Simulation summary

formula & symmetry & case & functional & remark & result & observed \\
\hline
ZrSnTe₄ & - & atomically thin sheet & MACE-MPA-0 (machine-learned potential) & - & formation energy from the elements -0.51 eV per atom & - \\
LaPb₂TaO₆ & C2/m & (001)-plane biaxial strain: +3% & DFT-PBEsol & - & longest O bond length in the first coordination shell 2.019 Å; relative change in the (001) interplanar spacing -4.498 % & - \\
HfZr₃CN₃ & Amm2 & - & rVV10 & doubtful: it includes the strain energy of another functional's geometry & formation energy from the elements -1.56 eV per atom & - \\
Li₂FeP₂S₆ & P312 & +1.5% biaxial strain parallel to (0001), zero out-of-plane strain & DFT-PBE & - & maximum local spin moment 3.412 μB & - \\
HfGeO₄ (hafnium germanate) & P4̄m2 & - & DFT-r2SCAN & doubtful & directionally averaged hole effective mass (harmonic mean) 1.629 m_e & - \\
Y5Si3C & P63/mcm & - & DFT-r2SCAN & doubtful: the average over energy may be far from the value at the Fermi level itself, and can even change the other way & mean density of states in a window of roughly ±0.4 eV centred on EF 0.488 states/eV per atom & - \\
KLiCrCl₆ & F4̄3m & - & DFT-PBEsol & - & mean density of states in a window of roughly ±0.2 eV centred on EF 0.608 states/eV per atom; spin polarization around the Fermi energy 97.99 %; maximum local spin moment 2.052 μB & - \\
ScGaAl₂O₆ & Cm & - & DFT-PBEsol & - & average volume per atom 10.6 Å³ per atom & - \\
WSSe & R3m & - & optB88-vdW & - & average volume per atom 19.8 Å³ per atom & - \\
YScIn2N4 & R-3m & -3% uniaxial strain along [11-20] & PBEsol0 & - & calculated band gap Eg 3.41 eV & - \\
Hf₂ZrTi₂N₅ & Imm2 & (100)-plane biaxial strain: -0.8% & DFT-r2SCAN & - & a-axis lattice constant 3.154 Å; cell parameter along the b axis 4.404 Å; cell parameter along the c axis 15.56 Å; D_calc 9.436 g/cm3; mean nearest-neighbour distance 2.193 Å; minimum distance from Ti to its nearest neighbors 2.182 Å & - \\
Ge₃Si & R3m & - & DFT (LDA) & - & average volume per atom 21.6 Å³ per atom & - \\
Mg2Gd5As6 & Pbam & - & PBE+U & - & maximum local spin moment 6.960 μB & - \\
ZnSnO₂ & P4/nmm & - & rev-vdW-DF2 & - & D_calc 5.938 g/cm3; mean nearest-neighbour distance 2.079 Å; a-axis lattice constant 3.885 Å; cell parameter along the c axis 8.006 Å; ⟨dNN⟩ (Zn site, 4-fold coordination) 2.020 Å & - \\
NaZnP & P4/nmm & - & MACE-MPA-0 (machine-learned potential) & - & Hill shear modulus 23.45 GPa; Hill Young's modulus EH 60.11 GPa; single-crystal elastic constant C11 90.10 GPa; single-crystal elastic constant C12 24.00 GPa; single-crystal elastic constant C13 26.71 GPa; single-crystal elastic constant C33 78.47 GPa & - \\
EuHfO₂Cl₂ & P4mm & - & MACE-MPA-0 (machine-learned potential) & without LO-TO splitting & highest Γ-point phonon frequency 534 cm⁻¹ & - \\
CsRbAu₂ & Fm3̄m & - & rev-vdW-DF2 & - & formation energy from the elements -0.30 eV per atom & - \\
SnGe₂Si₃N₈ & Pm & (001)-plane biaxial strain: +1.2% & DFT-PBEsol & - & average volume per atom 12.1 Å³ per atom & - \\
CuAlNBr & R3m & - & PET-OMat-S (machine-learned potential) & - & lowest zone-center optical phonon frequency (negative if imaginary) 64.52 cm⁻¹ & - \\
BiSbSeTe₂ & - & atomically thin sheet & DFT-HSE06 & - & calculated band gap Eg 1.19 eV & - \\
YNbO4 & Cmmm & - & DFT-PBEsol & - & directionally averaged hole effective mass (harmonic mean) 2.254 m_e & - \\
LuNi₂B₂C (lutetium nickel borocarbide) & I4/mmm & under 2 GPa pressure & DFT-r2SCAN & - & mean density of states in a window of roughly ±0.2 eV centred on EF 0.469 states/eV per atom & - \\
Cd3P2 & Pn-3m & - & DFT-PBE & - & average volume per atom 24.5 Å³ per atom & volume 22.25 Å³/atom (diffraction) \\
SrCaTiSnO₆ & Pmm2 & - & rigid-ion Morse (force field) & doubtful & lowest zone-center optical phonon frequency (negative if imaginary) -128.7 cm⁻¹ & - \\
Ti2TaWN4 & P3m1 & +3% biaxial strain in the (0001) plane & DFT-PBEsol & - & a-axis lattice constant 2.964 Å; cell parameter along the c axis 10.99 Å; D_calc 10.26 g/cm3; mean nearest-neighbour distance 2.165 Å; minimum distance from N to its nearest neighbors 2.147 Å; longest N bond length in the first coordination shell 2.253 Å & - \\
kesterite-type CNTSe & - & (110)-plane biaxial strain: +1.5% & PET-OMat-S (machine-learned potential) & - & total energy per atom referenced to zero strain 2.714 meV per atom; average in-plane normal stress (+ tensile, − compressive) 1.290 GPa & - \\
Fe₃In₂ & R3̄m & (0001)-plane biaxial strain: +1% & DFT-PBEsol & - & average volume per atom 15.5 Å³ per atom & - \\
TaW & Cmme & - & DFT-PBEsol & - & average volume per atom 16.6 Å³ per atom & - \\
Cr2NF2Cl & Pmmm & - & SevenNet-0 (machine-learned potential) & - & average volume per atom 13.7 Å³ per atom & - \\
Ta₂NbVO₁₀ & Pm & - & LAK & - & calculated band gap Eg 1.23 eV & - \\
SnGe₃Si₈ & P3m1 & - & SevenNet-l3i5 (machine-learned potential) & - & formation energy from the elements 0.07 eV per atom & - \\
BaSrCdAs₂ & P3m1 & in the unit cell of BaSrZnAs₂ & HSE06+D3(BJ) & - & calculated band gap Eg 0.66 eV & - \\